Computed values

## Zn2GeSiN4 (P2_1), -3% [100] uniaxial strain, lateral dimensions fixed
HSE06@PBE results
theoretical energy band gap: 4.05 eV

## WMoS4 (P-6m2), -1.2% uniaxial strain parallel to [11-20]
PBE0@PBE results
theoretical energy band gap: 1.95 eV
expt.: unstrained WMoS4 (alloy, P63/mmc): band gap = 1.4 eV (photoluminescence at ambient conditions)